We ran HSE06 on Nb$_{3}$Al$_{2}$ (P4/mbm) (remark: doubtful: it includes the strain energy of another functional's geometry) and found that its energy of formation is -0.38 eV per atom.

When BeZnTe$_{2}$ (Cm) is calculated with HSE06, the calculated band gap is 2.56 eV.

When Cs$_{2}$H$_{4}$AsPO$_{8}$ (C2) is calculated with HSE06, the calculated band gap is 6.28 eV.

When the (100) V$_{3}$Ru$_{4}$Ni surface (I4/mmm) (6.3 Å thick film) is calculated with HSE06 (remark: doubtful: it includes the strain energy of another functional's geometry), the surface energy is 2.96 J/m².

When a neutral H interstitial in MnGe2Cl6 (C2/m) (27-atom cell) is calculated with r2SCAN+rVV10, the net spin moment of the cell is 14 μB and the largest spin moment on one atom is 4.502 μB.

We ran MACE-MPA-0 (machine-learned potential) on Pd$_{2}$CoNi$_{3}$Sn$_{8}$ (P1) and found that its transverse speed of sound in a polycrystal is 2.194 km/s and its elastic Debye temperature is 272.9 K.

We ran PBEsol on a neutral $\mathrm{V_{B}}$ center (site 3 of 3) in TiTaB$_{3}$ (Cmcm) (50-atom cell, μ$_{i}$ = μ$_{i}$(pure element)) and found that its defect formation energy is 3.15 eV.

We ran optB88-vdW on a $\mathrm{Ru_{Mo}}$ center in scheelite-type barium molybdate (substitution level 1/8) and found that its net spin moment of the cell is 2.003 μB and its largest spin moment on one atom is 1.034 μB.

We ran PBEsol on FrK$_{2}$F$_{3}$ (P-3m1) and found that its static permittivity is 8.2.

We ran TM on a neutral $\mathrm{V_{N}}$ center in Sc$_{2}$NS (P6$_{3}$/mmc) (32-atom simulation cell) and found that its density of states within about 0.4 eV of the Fermi level is 0.401 states/eV per atom.

We ran HSE12s on Si substituting for Al (next to 8 Al and 4 Rh) in Rh2Al5 (P63/mmc) (1 in 20) and found that its density of states within about 0.4 eV of the Fermi level is 0.187 states/eV per atom.

When Ti3IrCo2 (P-3m1) is calculated with HSE06, the calculated band gap is 0.00 eV.

We ran r2SCAN on the (100) SrIr$_{2}$Ge$_{2}$ surface (I4/mmm) (4.2 Å thick film) and found that its work function is 4.16 eV.

We ran r2SCAN+SOC on the (10-10) surface of Mg6PtAg2 (P-3m1) (8.1 Å film) (remark: doubtful: the cells may differ in a second way, such as a distortion that only some of them made, so their differences needn't come from the stated change) and found that its work function is 3.77 eV.

When Hf$_{5}$S$_{4}$Se$_{4}$Te$_{2}$ (Cm) is calculated with LDA, the calculated gap between filled and empty levels is 0.000 eV.

We ran r2SCAN+SOC on LaScC (Pmmn) and found that its density of states within about 0.2 eV of the Fermi level is 0.846 states/eV per atom.

We ran r2SCAN on AcLa$_{2}$O$_{4}$Br (P4/mmm) and found that its volume is 20.8 Å³ per atom.

When the (110) TiRhAs surface (F-43m) (10.3 Å thick film) is calculated with r2SCAN, the surface energy is 1.84 J/m².

We ran PBEsol on Y$_{8}$PTe$_{4}$Se$_{3}$ (R-3m) and found that its density of states within about 0.4 eV of the Fermi level is 0.410 states/eV per atom.

We ran rVV10 on NiBr$_{2}$ (nickel bromide) (P2$_{1}$/c) and found that its volume is 24.2 Å³ per atom. Measurements on NiBr2 (R-3m) find a volume of 24.21 Å³/atom (diffraction).

When Ni substituting for Mn in GdV4Mn3O12 (Im-3) (1 in 6) is calculated with PBEsol, the substitution energy is 0.90 eV.

When a neutral $\mathrm{Bi_{I}}$ center in a sheet of Bi$_{2}$O$_{2}$BrI (24-atom simulation cell) is calculated with r2SCAN+D4 (remark: doubtful), the electron affinity is 5.41 eV.

We ran optB86b-vdW on the (010) Cs$_{2}$PdS$_{2}$ surface (Immm) (18.4 Å thick film) and found that its electron affinity is 3.13 eV.

When GaAlCl$_{4}$ (gallium(I) tetrachloroaluminate) (P2$_{1}$/c) is calculated with SevenNet-0 (machine-learned potential) (remark: doubtful: it includes the strain energy of another functional's geometry), the energy of formation is -1.37 eV per atom.